| Compound | Space group | Case | Functional | Volume per atom [Å3/atom] | measured |
|---|---|---|---|---|---|
| Al3 Rh1 | P-6m2, No. 187 | - | PET-OMat-S (machine-learned potential) | 16 | - |
| S2 Se2 Ta1 W1 | P3m1, No. 156 | - | rev-vdW-DF2 | 20 | - |
| LaSnAlTiO6 | F-43m | +2% uniaxial strain along [111] | SCAN | 12 | - |
| MgHg3Zn4S8 | Pm | +1.5% uniaxial strain along [100] | SevenNet-0 (machine-learned potential) | 23 | - |
| Ge1 Ni1 Pt7 Si7 | Pm, No. 6 | +2.4% uniaxial strain along [010] | r2SCAN+rVV10 | 15 | - |
| hexagonal close-packed Ru | - | at 6 GPa | EAM (force field) | 13 | Ru (P63/mmc) at ambient pressure: volume 13.57 Å³/atom (diffraction) |
| wurtzite ZnS | - | started as wurtzite | PBEsol | 19 | volume 19.81 Å³/atom (diffraction) |
| Ag1 Au2 Sn1 | F-43m, No. 216 | - | RPBE | 20 | - |
| YCl3 | C2/m | - | MACE-MPA-0+D3(BJ) (machine-learned potential) | 30 | volume 31.05 Å³/atom (diffraction) |
| Bi1 Na6 P1 | R-3m, No. 166 | +2.4% biaxial strain in the (0001) plane | PBE+D3(BJ) | 24 | - |
| Bi1 Na1 | P4/mmm, No. 123 | at 1 GPa | CHGNet 0.3.0 (machine-learned potential) | 29 | - |
| Ag2 La1 P1 S4 | C2/m, No. 12 | - | PBEsol | 19 | - |